DFT results

* HfSSe (Pm, no. 6): PBE+D3(BJ) volume 23 Å³/atom
* zinc tin trioxide (ZnSnO$_{3}$) (C2/m, no. 12), at 6 GPa: PET-MAD-S 1.6 (machine-learned potential) volume 12 Å³/atom
* GeSiO$_{4}$ (I-4, no. 82): r²SCAN volume 15 Å³/atom
* ErCr3B3C (Cmcm): PBE volume 10 Å³/atom
* wurtzite indium monoantimonide (P6$_{3}$mc, no. 186), -2% biaxial strain in the (0001) plane: LDA volume 33 Å³/atom [experiment: unstrained InSb (F-43m): volume = 33.85 Å³/atom (diffraction)]
* FeNiB2 (Imma), +3% biaxial strain in the (001) plane: SevenNet-l3i5 (machine-learned potential) volume 8 Å³/atom
* Cs$_{2}$Ga$_{2}$Br$_{3}$Cl$_{3}$ (Fmm2, no. 42): LDA volume 29 Å³/atom
* MoSTe (R3m, no. 160): rev-vdW-DF2 volume 22 Å³/atom
* BaSnS2 (P21/c), +2% biaxial strain in the (010) plane: PET-OMat-S (machine-learned potential) volume 32 Å³/atom [experiment: unstrained BaSnS2 (P21/c): volume = 28.57 Å³/atom (diffraction)]
* HfTa$_{2}$WC$_{4}$ (R3m, no. 160): PBEsol volume 11 Å³/atom
* YTaAg$_{2}$Cu$_{8}$ (R3m, no. 160), +2% biaxial strain in the (0001) plane: SevenNet-l3i5 (machine-learned potential) volume 15 Å³/atom
* divanadium nitride (V$_{2}$N) (R-3m, no. 166): PET-OMAD-S (machine-learned potential) volume 10 Å³/atom
* PbSiGe$_{2}$ (P-4m2, no. 115): PET-MAD-S 1.6 (machine-learned potential) volume 26 Å³/atom
* In$_{3}$As$_{2}$Sb (Imm2, no. 44), -2% uniaxial strain along [100]: MACE-MPA-0 (machine-learned potential) volume 32 Å³/atom
* Ca$_{2}$ZrTiO$_{6}$ (Pmm2, no. 25): MACE-MPA-0 (machine-learned potential) volume 14 Å³/atom
* InGa$_{3}$Se$_{3}$S (P3m1, no. 156), at 4.5 GPa: MACE-MPA-0+D3(BJ) (machine-learned potential) volume 22 Å³/atom